- Ba4Fe6O12(SeO4) (space group I-43m): r2SCAN+rVV10 shear modulus 26 GPa, Young's modulus 69 GPa
- NiAl2GeO6 (space group R3): r2SCAN+U shear modulus 134 GPa, Young's modulus 338 GPa
- HgIr2Se4 (space group Fd-3m): r2SCAN shear modulus 36 GPa, Young's modulus 96 GPa
- Li3Sb2(PO4)3 (space group P21/c): r2SCAN shear modulus 30 GPa, Young's modulus 73 GPa
- FeCr7N8 (space group P2/m): r2SCAN shear modulus 185 GPa, Young's modulus 449 GPa
- BaZn2(AsO4)2 (space group P21/c): r2SCAN shear modulus 19 GPa, Young's modulus 51 GPa
- MoAlB MAB phase: r2SCAN+rVV10 shear modulus 157 GPa, Young's modulus 383 GPa; vs experiment: shear modulus = 151.2 GPa (layered orthorhombic MoAlB, ceramic, 300 K, resonant ultrasound spectroscopy), Young's modulus = 372.9 GPa (layered orthorhombic MoAlB, ceramic, 300 K, resonant ultrasound spectroscopy)
- LiMgHf2B6 (space group R3m): r2SCAN shear modulus 79 GPa, Young's modulus 191 GPa
- Li3OF (space group Pm-3m): r2SCAN shear modulus 54 GPa, Young's modulus 131 GPa
- YScSn (space group I4/mmm): PBEsol shear modulus 39 GPa, Young's modulus 99 GPa
- GeB2O4 (space group R-3): r2SCAN shear modulus 37 GPa, Young's modulus 89 GPa
- spinel cadmium aluminum oxide (space group Fd-3m): r2SCAN+rVV10 shear modulus 71 GPa, Young's modulus 190 GPa
- Cr7IrTa8O32 (space group P1): r2SCAN+U shear modulus 110 GPa, Young's modulus 287 GPa
- BiCuSI2 (space group P3m1): r2SCAN+rVV10 shear modulus 11 GPa, Young's modulus 30 GPa
- Ir12Zn7Al4Si (space group P-3m1): r2SCAN shear modulus 118 GPa, Young's modulus 305 GPa
- ordered Cs2Mg0.5Cd2.5Te4 (space group I222): r2SCAN+rVV10 shear modulus 11 GPa, Young's modulus 27 GPa
- LaPaO4 (space group I41/amd): r2SCAN shear modulus 56 GPa, Young's modulus 153 GPa
- Cs3VO4 (space group Pnma): r2SCAN shear modulus 12 GPa, Young's modulus 32 GPa
- YCu3O6 (space group I41/a): r2SCAN+U shear modulus 50 GPa, Young's modulus 132 GPa
- PbSn4O10 (space group P42/mnm): r2SCAN+rVV10 shear modulus 87 GPa, Young's modulus 228 GPa
- RbNa2CaPd6B2 (space group P6/mmm): r2SCAN shear modulus 27 GPa, Young's modulus 71 GPa
- LaHfTaO6 (space group Pna21): r2SCAN shear modulus 85 GPa, Young's modulus 218 GPa
- RbNiIO6 (space group P312): r2SCAN+U shear modulus 31 GPa, Young's modulus 80 GPa
- Lu3Co34Ga33 (space group P4/m): r2SCAN shear modulus 79 GPa, Young's modulus 205 GPa